When trigonal BAlN$_2$(11-20) (P3m1, No. 156) (t$_{film}$ = 4.3 Å) is calculated with PBE+D4, the theoretical band-gap energy is 1.89 eV.
We ran HSE06@PBE on trigonal PtSnS$_2$Se$_2$ (P3m1, No. 156) (remark: doubtful: the step to a band edge, which was taken from another method's bands, may not hold here) and found that its theoretical largest energy gap near the Fermi level is 0.895 eV and its theoretical energy gap between occupied and unoccupied states is 0.895 eV.
Experiment gives SnSe (alpha phase monolayer, staggered black-phosphorus type, Pnma) a band gap of 2.12 eV (monolayer, film, 4.2 K, scanning tunneling spectroscopy). We ran HSE06@PBE on a nanosheet of orthorhombic tin(II) selenide (Pnma, No. 62) (2-layer-thick film) and found that its theoretical band-gap energy is 1.28 eV.
When orthorhombic SnPd$_2$Ge(100) (Pmn2$_1$, No. 31) (t$_{film}$ = 5.4 Å) is calculated with DFT (LDA), the E$_{vac}$ − E$_F$ is 4.61 eV.
We ran DFT (LDA) on a neutral missing As atom (site 1 of 3) in monoclinic In$_5$P$_2$As$_3$ (Cm, No. 8) (30-atom host supercell) (remark: doubtful) and found that its net spin magnetisation per cell is 0.000 μB and its highest spin moment of any atom is 0.000 μB.
We ran DFT-PBEsol on Al2Ga2PSb3 (Amm2) and found that its mean bond length at the Al site for 4-fold coordination is 2.595 Å.
When a film with its surfaces parallel to the (001) planes of Al$_4$Ti (thickness ≈ 10 Å, indexed as {310} in the underlying cubic cell, Pt substituted for the outermost Al) is calculated with DFT-PBE, the average nearest-neighbor distance is 2.621 Å, the out-of-plane distance between the outermost atoms is 8.167 Å and the nearest-neighbour separation between a substitutional atom and the host film is 2.573 Å.
When a neutral missing Ge atom in cubic Si$_4$Ge$_3$C (P-43m, No. 215) (32-atom host supercell) is calculated with DFT-PBE, the density of states within about 0.4 eV of the Fermi energy is 0.250 states/eV per atom.
When a C substitutional on As (site 2 of 5) in trigonal Ga$_3$In$_3$PAs$_5$ (P3m1, No. 156) (x_C = 20%) is calculated with SCAN (remark: doubtful), the net spin magnetisation per cell is 0.189 μB and the highest spin moment of any atom is 0.032 μB.
Experimentally, bulk Mn (P4132) has a band gap of 0 eV (a metal, no gap). When the (111) surface of Mn (Fm-3m) (10.1 Å film) is calculated with RPBE (remark: doubtful), the theoretical band-gap energy is 0.00 eV.
When a Sc substitutional on Ca in monoclinic CaCH$_2$O$_3$Cl (C2/m, No. 12) (1 in every 4 substituted) is calculated with DFT (r2SCAN), the a-axis lattice constant is 9.628 Å, the lattice parameter b is 7.207 Å, the unit-cell parameter c is 6.873 Å, the average distance from the impurity site to the 6 nearest atoms is 2.301 Å and the per-atom volume change ΔV/V$_0$ is -3.535 %.
We ran DFT-PBEsol on monoclinic Al$_2$Ga$_3$As$_5$ (Cm, No. 8) and found that its formation energy from the elements is -0.36 eV atom⁻¹.
We ran HSE03 on Sr2ZrSnO6 (P4/mbm) and found that its theoretical lowest direct band-gap energy E$_{dir}$ is 4.070 eV.
We ran DFT (r2SCAN) on an In substitutional on Mg in tetragonal ZnMgO$_2$ (P4/mmm, No. 123) (1 in every 8 substituted) and found that its a-axis lattice constant is 3.038 Å, its unit-cell parameter c is 4.298 Å, its average distance from the impurity site to the 6 nearest atoms is 2.197 Å and its per-atom volume change ΔV/V$_0$ is 4.153 %.
As measured, In2HgTe4 (I-4) has a volume of 33.81 Å³/atom (diffraction). When monoclinic In$_2$HgTe$_4$ (C2, No. 5) is calculated with MACE-MPA-0+D3(BJ) (machine-learned potential), the volume per atom is 34.8 Å³/atom.
When trigonal Sn$_4$Ge$_8$SeS$_3$Te$_8$ (P3m1, No. 156) is calculated with RPBE, the average electron effective mass is 0.31 m_e.